1. orthorhombic RuPt₄NiAl₄ in Amm2: DFT (LDA) density of states within about 0.2 eV of the Fermi energy 0.511 states/eV per atom, highest spin magnetic moment among all atomic sites 0.000 μB
2. alpha-cristobalite SiO₂ in P4₁2₁2: DFT (r2SCAN) calculated bandgap energy 6.34 eV [observed: SiO2 (phase not stated): band gap 8.8 eV (approximate value)]
3. orthorhombic InAl₄Sb₅ in Imm2: revM06 calculated bandgap energy 2.80 eV
4. monoclinic Ti₅Ir in C2/m: DFT-PBEsol Debye temperature (elastic) 387.4 K
5. rhombohedral YSiO in R3̄m: hybrid DFT (HSE06) strong-absorption edge at α = 10 × 10⁴ cm⁻¹ 2.314 eV, power reflection coefficient at 589 nm 31.97 %, 589 nm refractive index 3.595, 589 nm extinction coefficient 0.158, 193 nm refractive index 1.472, 193 nm extinction coefficient 1.593
6. CaLaGaGe in Amm2: vdW-DF3-opt1 calculated bandgap energy 0.00 eV
7. tetragonal Ir₂CoPt in P4mm, spin spiral with a rotation angle of 90°: rVV10 density of states within about 0.4 eV of the Fermi energy 1.380 states/eV per atom, highest spin magnetic moment among all atomic sites 1.385 μB
8. rhombohedral GeBi₂Te₄ in R3̄m: hybrid DFT (HSE06) calculated bandgap energy 1.05 eV [observed: band gap 0.23 eV]
9. orthorhombic CdZnS₂ in Amm2: DFT-PBEsol (remark: doubtful: two programs disagree under PBEsol) 193 nm extinction coefficient 2.039
10. orthorhombic PbMgSn₃Se₂Te₃ in Amm2, +1% biaxial strain in (001), no Poisson relaxation: DFT (r2SCAN) (remark: doubtful) strain energy per atom 2.132 meV/atom
11. hexagonal Y₂Cu₂Se in P6̄m2, lattice parameters set to Y₂Cu₂Te values: DFT (r2SCAN) mean NN distance 2.800 angstrom, average Se-site bond length (6 nearest neighbors) 3.116 angstrom
12. monoclinic Ta₂CrFeRu₂ in C2/m: LDA (VWN) total magnetic moment per atom 0.18 Bohr magnetons per atom
13. MnFe2PdPt2 in P4mm: HSEsol (remark: not the ground state) V/N 14.1 A^3/atom
14. rhombohedral In₆GaAs₆Sb in R3m, +3.6% (0001) biaxial strain: DFT (r2SCAN) strain energy per atom 25.00 meV/atom, mean in-plane stress σ_∥ (positive = tensile) 3.688 GPa
15. rhombohedral NaAg₂AlCl₆ in R3, +0.8% (101̄0) biaxial strain: DFT-PBEsol (remark: doubtful) reciprocal of the direction-averaged inverse hole effective mass 4.195 m_e
16. Nb2Mo3 in C2/m: rev-vdW-DF2 V/N 16.4 A^3/atom
17. rhombohedral Ti₂PtNiSi₂ in R3m, under uniaxial strain of +2.4% in the [112̄0] direction: HSE12s calculated minimum direct band gap 1.576 eV
18. cubic Rb₂CsRuF₆ in Fm3̄m: WC spin polarisation near the Fermi level -99.99 %, highest spin magnetic moment among all atomic sites 0.618 μB
19. monoclinic BaSrTiSe₄ in P2₁/m: DFT-PBEsol V/N 29.1 A^3/atom
20. CrCoPt6 in P4mm, +2% biaxial strain in the (001) plane, other dimensions held: HSEsol calculated bandgap energy 0.00 eV
21. orthorhombic ZrMnPt₂ in Pmmm: DFT (LDA) (remark: not the ground state) density of states within about 0.4 eV of the Fermi energy 0.923 states/eV per atom, highest spin magnetic moment among all atomic sites 2.430 μB
22. monoclinic C₁₀H₂₂Cl₄Se₂Sn in C2/c: r2SCAN+rVV10 calculated minimum direct band gap 3.300 eV
23. NbS2 in P-6m2, at 3 GPa: rev-vdW-DF2 calculated bandgap energy 0.00 eV [observed: NbS2 (P63/mmc) at ambient pressure: band gap 0 eV (a metal, no gap)]
24. hexagonal ReVS₂Se₂ in P6̄m2: PBEsol+DMFT calculated bandgap energy 0.00 eV
25. ZrPtSi in Pnma, +2.4% uniaxial strain along [100]: DFT (r2SCAN) strain energy per atom 6.473 meV/atom, uniaxial stress (+ tensile, − compressive) 5.142 GPa
26. monoclinic YLuH₂O₂S₂ in Pm, -1.2% (001) biaxial strain: HSE06+BSE power reflection coefficient at 589 nm 15.95 %, 589 nm refractive index 2.330
27. hexagonal Ag₉InSn₂ in P6̄m2, -1.5% (0001) biaxial strain: rev-vdW-DF2 density of states within about 0.4 eV of the Fermi energy 0.317 states/eV per atom
28. FeCo2B in Pnma: PET-OMat-S (machine-learned potential) V/N 9.5 A^3/atom
29. Ba2IrO6 in Fm-3m: hybrid DFT (HSE06) V/N 15.2 A^3/atom
30. orthorhombic AgAlSe₂ in Pna2₁, lattice parameters set to AgAlS₂ values: DD-RSH-CAM (remark: doubtful: a control may not isolate what it is meant to, or may not be quite as described) calculated minimum direct band gap 3.464 eV [observed: unstrained AgAlSe2 (I-42d): band gap 2.5 eV]
31. Sc2CF2 in P-3m1: rVV10 enthalpy of formation -2.57 eV per atom
32. Rb2CdGeSe4 in I-4: r2SCAN0 calculated bandgap energy 3.39 eV